DFT results

Ge3Si5 (space group Amm2); PBEsol0; theoretical lowest direct bandgap: 1.762 eV
cubic boron nitride; LDA; ε(0): 6.7; vs experimental value: static permittivity = 7.1 (300 K, infrared reflectivity)
MoVSe4, sheet; r2SCAN; DOS within ~0.2 eV of E_F: 0.576 states/eV per atom
graphite (C) (space group P63/mmc); r²SCAN+rVV10 (remark: without LO-TO splitting); ω_max(Γ): 1605 cm-1; vs experimental value: highest zone-centre phonon = 1588 cm⁻¹ (graphite, E2u intralayer mode, IR active, infrared reflectance)